Calculated properties

Crystal, Symmetry, Functional, Result, experiment
CaB2O4(I), -, r2SCAN, bulk modulus K 84 GPa, -
CaV2O4, P21, r²SCAN+U, largest atom-resolved magnetic moment 1.46 Bohr magnetons; saturation magnetic polarisation J_s 0.00 T; energy of the lowest non-ferromagnetic order relative to the ferromagnetic state -53 meV per magnetic atom, "CaV2O4 (antiferromagnetic low-temperature phase, P21/c): ordered moment = 1.06 μB (for V, neutron powder diffraction)"
VSbO4, I41md, r²SCAN+U, atomic volume 11.0 Å3/atom, -
Li2SrGeTe4, I-42m, HSE06+D3, atomic volume 28.2 Å3/atom, -